Simulation summary

## BaW2O6 (space group C2/m)
HSE06 results
volume: 15 A^3/atom

## Ag2ZnTiS3Te (space group Cm)
PBEsol results
remark: doubtful: the gap is so narrow that the bands may be inverted
CBM effective mass: 1.26 m₀

## Cu2In (space group C2/c), +1.2% biaxial strain in the (010) plane
CHGNet 0.3.0 (machine-learned potential) results
E_strain: 1.090 meV per atom
average in-plane normal stress (+ tensile, − compressive): 0.960 GPa

## Y2SiS (space group C2/m)
rSCAN results
computed E_g: 0.0 eV

## TiTaInC (space group P63mc)
TM results
density of states within about 0.2 eV of the Fermi energy: 0.321 states/eV per atom

## NiAs-type magnesium selenide
RPA@r2SCAN results
total energy per atom referenced to the zinc-blende (B3) structure: 4.23 meV per atom

## HfCuZn (space group Immm)
PBEsol results
room-temperature resistivity: 27 micro-ohm cm

## Si2GeGa (space group Cm)
HSE06 results
Θ_D (elastic): 391.7 K

## orthorhombic bismuth metasilicate (space group Cmc21), -1.5% biaxial strain in the (100) plane
HISS results
computed E_g: 4.8 eV

## LuAlB2O6 (space group R-3)
HSE06+BSE results
remark: doubtful
binding energy of the lowest Q = 0 exciton: 2.481 eV
E_X (lowest bright state): 5.564 eV
index of refraction at 589 nm (excitons included): 1.875

## ordered GeS1.5Te0.5 (space group Pmn21)
r2SCAN+rVV10 results
remark: without LO-TO splitting
ω_max(Γ): 413 cm⁻¹

## ScGe2InSe5 (space group P3m1), on the lattice of ScGe2BiSe5
TASK results
density of states within about 0.2 eV of the Fermi energy: 0.246 states/eV per atom

## RbGaBr2Cl (space group P-1)
PET-OMat-S (machine-learned potential) results
isotropic shear modulus μ (Hill approximation): 2.00 GPa
Hill-averaged Young's modulus: 5.34 GPa
highest zone-center phonon frequency of the computed cell: 327.2 cm⁻¹
enthalpy of mixing ΔH_mix from the C2/m end members RbGaCl3 and RbGaBr3: -1.140 meV per atom
ν (Hill average): 0.335
longitudinal wave speed c_L in a polycrystal: 1.635 km s⁻¹

## ordered In0.25Ga0.75N (space group P3m1)
PBEsol results
min. optical phonon freq. at Γ (imag. as negative): 76.11 cm⁻¹
average κ_L at 300 K: 83.87 W m⁻¹ K⁻¹
κ_lat ⊥ c at 300 K: 97.72 W m⁻¹ K⁻¹
isotopically pure lattice thermal conductivity κ_pure at 300 K, averaged over x, y and z: 94.80 W m⁻¹ K⁻¹
observed: In0.25Ga0.75N (alloy, P63mc): thermal conductivity 2.8 W/(m K) (film, 608 nm, 295 K, time-domain thermoreflectance)

## K2Li4BiSb (space group Pmm2)
MACE-MPA-0 (machine-learned potential) results
volume: 29 A^3/atom

## LiMgIrSn (space group F-43m)
PBEsol results
computed E_g: 0.0 eV

## SrCaZr2N4 (space group P4mm), on the lattice of SrCaTi2N4
r2SCAN+D3(BJ)-ATM results
computed E_g: 1.5 eV

## LaCu2InO4 (space group P-3m1), +3% biaxial strain in the (0001) plane
PBEsol results
volume: 16 A^3/atom

## ordered AlTa0.5Nb0.5Se4 (space group Immm)
SevenNet-l3i5 (machine-learned potential) results
remark: without LO-TO splitting
ω_max(Γ): 377 cm⁻¹

## MgLa2HfO6 (space group R-3)
r2SCAN results
computed E_g^dir: 5.095 eV

## YLuCo4Ge4 (space group Cmmm)
PBEsol results
longitudinal wave speed c_L in a polycrystal: 5.340 km s⁻¹
polycrystalline transverse sound velocity: 2.978 km s⁻¹
Θ_D (elastic): 400.0 K

## TiCoBi (space group F-43m)
LDA results
compression modulus: 148 GPa

## CaAg2 (space group Imma), -3% biaxial strain in the (010) plane
HSE06 results
volume: 23 A^3/atom
observed: unstrained CaAg2 (Imma): volume 23.05 Å³/atom (diffraction)

## Hf5Pt3 (space group P-4m2), +3% uniaxial strain along [001]
r2SCAN results
mean transverse normal strain: -0.762 %

## D019 Ni3In, -2.4% uniaxial strain along [1-100], other dimensions held
PBEsol results
net magnetization: 0.1 Bohr magnetons per atom

## ordered CaMgAu2Al0.5Ga0.5 (space group C222)
rev-vdW-DF2 results
remark: doubtful
density of states within about 0.2 eV of the Fermi energy: 0.440 states/eV per atom

## dimanganese nitride (space group P63/mmc), +3.6% biaxial strain in the (0001) plane
MACE-MPA-0 (machine-learned potential) results
volume: 10 A^3/atom

## Sn4ZnS2Se3 (space group Imm2), on the lattice of Cd4ZnS2Se3
r2SCAN results
computed E_g: 0.0 eV

## CdSiF6 (space group Fm-3m), at 16 GPa
HSE06 results
computed E_g^dir: 8.692 eV

## Ga2AlBSb4 (space group R3m)
TASK results
density of states within about 0.2 eV of the Fermi energy: 0.025 states/eV per atom

## tetrarooseveltite (bismuth arsenate)
PBEsol results
isotropic shear modulus μ (Hill approximation): 46.63 GPa
Hill-averaged Young's modulus: 125.9 GPa
C11: 212.9 GPa
C12: 136.2 GPa
C13: 98.07 GPa

## CuHg2TlTe4 (space group Cm)
r2SCAN results
computed E_g: 0.0 eV